Calculated properties

In experiments on Li4PbO4 (Cmcm), the volume is 10.99 Å³/atom (diffraction). r²SCAN, at 300 K with vibrations predicts that Li4PbO4 (lithium lead oxide) in Cmcm, No. 63 has an equilibrium volume at 300 K (r2SCAN + phonons) of 11.12 Å3/atom. In experiments on Co2FeGa (Fm-3m), the volume is 11.80 Å³/atom (diffraction). r²SCAN, at 300 K with vibrations predicts that Heusler Co2FeGa has an equilibrium volume at 300 K (r2SCAN + phonons) of 11.53 Å3/atom.